Simulation summary

DFT-HSE06 predicts that Zr4BN3 [#221] (remark: doubtful: it includes the strain energy of another functional's geometry) has a formation energy per atom of -1.60 eV per atom.
DFT-HSE06 gives Ti4RuAlN2 [#187] a calculated band gap Eg of 0.00 eV.
DFT-PBEsol predicts that CdB2O4 [Cccm] (-1.6% uniaxial strain along [100]) has an average volume per atom of 9.3 Å³ per atom.
r2SCAN+D3(BJ) gives Ta3W3Li4 [#38] an average volume per atom of 16.2 Å³ per atom.
DFT-HSE06 gives Sc2SeTe [C2/m] a calculated band gap Eg of 0.00 eV.
DFT-PBEsol predicts that Ca4PBr5 [#12] has a static relative permittivity of 7.9.
PET-MAD-S 1.6 (machine-learned potential) predicts that B20 ruthenium monosilicide (uniaxial strain ∥ [110]: +0.5%) has a lowest optical phonon frequency at Γ (imaginary shown as negative) of 136.3 1/cm.
PET-OMat-S (machine-learned potential) predicts that Sc2SnSeS3 [Cm] has a formation energy per atom of -1.44 eV per atom.
DFT (LDA) predicts that YNiGe [P63/mmc] (on the lattice of YNiSi) has a magnetic moment of 0.00 Bohr magnetons per atom.
BEEF-vdW gives HfZrSnTe6 [P3m1] an average volume per atom of 33.5 Å³ per atom.
DFT-r2SCAN predicts that TbTlSe2 [#166] has a largest local spin magnetic moment μ_spin of 5.943 μ_B.
OFR2 predicts that ZnGePAs [#160] has an average DOS within approximately ±0.2 eV of the Fermi level of 0.063 states/eV per atom.
DFT-r2SCAN gives Cd7S2Se2Te3 [#160] a lowest optical phonon frequency at Γ (imaginary shown as negative) of 17.11 1/cm, a direction-averaged lattice contribution to the thermal conductivity at 300 K of 3.452 W m-1 K-1, a κph(300 K) perpendicular to the c axis of 3.533 W m-1 K-1, a κph ∥ c at 300 K of 3.290 W m-1 K-1 and a κl,avg (300 K, no isotope scattering) of 3.502 W m-1 K-1.
DFT-PBEsol predicts that CsKNa2Te2 [#164] has a K0 of 16 GPa.
DFT-PBEsol predicts that Na2ScBiS4 [#10] has a static relative permittivity of 21.5.
EV93 predicts that InAl4Sb5 [I-4m2] (remark: doubtful) has an electron effective mass m* of 0.19 mₑ.
DFT-r2SCAN gives Cs4Cu4Te3Se [#8] (uniaxial strain ∥ [100]: -1.5%) (remark: without LO-TO splitting) a highest Γ-point phonon frequency of 304 1/cm.
DFT-PBEsol gives Hg2Cd3S4Se [#160] (under biaxial strain of +1% in the (0001) plane) an average volume per atom of 25.9 Å³ per atom.
DFT-r2SCAN predicts that RbNaCdSe2 [#119] has a formation energy per atom of -1.13 eV per atom.
DFT-r2SCAN predicts that MgTiTa [#129] has an average DOS within approximately ±0.2 eV of the Fermi level of 0.831 states/eV per atom, a Drude ħω_p (rms average over x, y and z) of 3.588 eV, an unscreened plasma energy in the basal plane of 3.957 eV, a c-axis Drude plasma frequency of 2.706 eV, an orientation-averaged ρλ product of 14.09 10⁻¹⁶ Ω m² and a product of resistivity and electron mean free path in the ab plane of 11.73 10⁻¹⁶ Ω m².
B3PW91 predicts that MgHg2S3 [#9] (uniaxial ε_[010] = +3.6%, ε⊥ = 0) has a calculated band gap Eg of 1.77 eV.
MS-B86bl gives Si2Ge3C [#44] (10 GPa) (remark: doubtful: the cell isn't fully relaxed) an average DOS within approximately ±0.2 eV of the Fermi level of 0.030 states/eV per atom.
PET-MAD-S 1.6 (machine-learned potential) gives K2HgSiSe4 [#121] (uniaxial strain ∥ [001]: +2.4%) an average volume per atom of 28.0 Å³ per atom.
DFT (LDA) gives theta-aluminum oxide (under biaxial strain of +2% in the (001) plane) a calculated minimum direct energy gap of 4.701 eV. In experiments on unstrained Al2O3 (R-3c), the band gap is 8.8 eV.
DFT-r2SCAN gives AgTlS [#62] a mass density of 7.838 g cm⁻³, an avg. NN distance rNN of 2.721 Å, a cell length a of 9.233 Å, a b-axis length of 4.399 Å, a c-axis length of 7.183 Å and a mean distance between the sulfur site and the 4 closest atoms of 2.670 Å.
DFT-HSE06 gives gallium(III) telluride (Ga2Te3) [#109] (under biaxial strain of -0.75% in the (001) plane) a calculated minimum direct energy gap of 1.815 eV.
PET-OMat-S (machine-learned potential) predicts that FeNi4 [#71] (under biaxial strain of -1.5% in the (100) plane) has an E(ε) − E(0) of 5.951 meV atom⁻¹ and an average in-plane normal stress (+ tensile, − compressive) of -5.830 GPa.
DFT (LDA) predicts that CdFeSn [#129] (remark: doubtful: it includes the strain energy of another functional's geometry) has a formation energy per atom of 0.29 eV per atom.
PET-OMat-S (machine-learned potential) gives TiVB4 [#71] (remark: without LO-TO splitting) a highest Γ-point phonon frequency of 903 1/cm.
revTPSS gives Ta2Nb3W [#8] an average DOS within approximately ±0.4 eV of the Fermi level of 1.180 states/eV per atom.
r2SCAN+D3(BJ) predicts that TeOF2 [#29] has a mass density of 4.680 g cm⁻³ and a c-axis length of 5.615 Å.
PBE0@PBE predicts that LuTlS2 [R-3m] has a calculated band gap Eg of 2.33 eV.